DFT results

[DFT (PBEsol)] gamma-Nb4N3 (space group I4/mmm), (100) surface, 10.9 Å film: work function = 3.28 eV
[DFT (PBEsol)] V₂ZnAl (space group P4/mmm, #123), (110) surface plane, slab thickness = 5.5 Å: work function = 4.30 eV
[optB86b-vdW] PdNiInSb, (100)-oriented film, ca. 7 Å thick, in the ordered crystal's own setting, outermost In sites occupied by Au: work function = 4.71 eV
[DFT (PBE)] HfVS₄ (space group P2/m, #10), isolated sheet, thickness of 2 layers: work function = 5.96 eV
[DFT (PBEsol)] WP (space group P6₃mc, #186), (101̄0) surface plane, slab thickness = 7.8 Å: work function = 4.75 eV
[DFT (PBEsol)] CaF2-type CoSi₂, (111) surface plane, slab thickness = 12.3 Å: work function = 5.07 eV [expt.: CoSi2 (Fm-3m): work function = 4.4 eV (approximate mid-value of reported values)]
[DFT (PBEsol)] L12 Ni3Fe (space group Pm-3m), (111) surface, 8.1 Å film: work function = 5.16 eV
[DFT (PBE)] Ti (space group P6/mmm, #191), (0001) surface plane, slab thickness = 9.3 Å: work function = 3.34 eV [expt.: Ti (P63/mmc): work function = 4.45 eV ((0001) face)]
[WC] PdNiSi2 (space group P21), (100) surface, 9.1 Å film: work function = 4.90 eV
[DFT (LDA)] TiCrSe₂ (space group P3̄m1, #164), (112̄0) surface plane, slab thickness = 5.4 Å: work function = 4.42 eV
[vdW-DF-C09] Fe₂O₃ (space group R3̄c, #167), (101̄1) surface plane, slab thickness = 5.8 Å: work function = 5.12 eV [expt.: Fe2O3 (γ, spinel type, Fd-3m): work function = 3.9 eV]
[r²SCAN+D3(BJ)-ATM] Y₂Te₂Se, arsenic at the tellurium position (As_Te) in a sheet, on 1 of 14 sublattice sites (remark: doubtful): work function = 6.07 eV
[DFT (PBEsol)] Al₂CS (space group R3̄m, #166), (112̄0) surface plane, slab thickness = 8.0 Å: work function = 4.81 eV
[DFT (PBE)] Mn₄Cu (space group R3̄m, #166), (101̄1) surface plane, slab thickness = 6.4 Å (remark: doubtful): work function = 4.17 eV
[DFT (PBE)] NiSi, (100) film, about 8 Å thick, with Al for the outermost Si: work function = 4.16 eV
[DFT (r2SCAN)] Fe₃CoB₂ (space group Fmm2, #42), (110) surface plane, slab thickness = 8.8 Å (remark: doubtful): work function = 4.24 eV
[DFT (PBE)] In (space group Im3̄m, #229), (111) surface plane, slab thickness = 15.1 Å: work function = 3.83 eV [expt.: In (phase not stated): work function = 4.12 eV (polycrystal or average over low-index faces)]
[DFT (PBE)] CuO (space group P4₂/mmc, #131), (101) surface plane, slab thickness = 10.3 Å: work function = 5.45 eV [expt.: CuO (tenorite, C2/c): work function = 5.3 eV]
[BLYP] FeB-type TiSi (space group Pnma), (001) surface, 5.0 Å film: work function = 3.70 eV
[BLYP] VCoSi (space group Pnma, #62), (100) surface plane, slab thickness = 11.8 Å: work function = 4.50 eV
[revPBE] WMo₆ (space group C2/m, #12), (110) surface plane, slab thickness = 8.7 Å: work function = 4.17 eV
[DFT (r2SCAN)] IrPt (space group Pmmn, #59), (010) surface plane, slab thickness = 5.8 Å: work function = 5.61 eV
[DFT (LDA)] Nb₂W₃Mo₂ (space group C2/m, #12), (001) surface plane, slab thickness = 14.0 Å: work function = 4.32 eV
[revPBE+D3(BJ)] pyrite-type MgTe₂, (111) surface plane, slab thickness = 4.1 Å: work function = 4.64 eV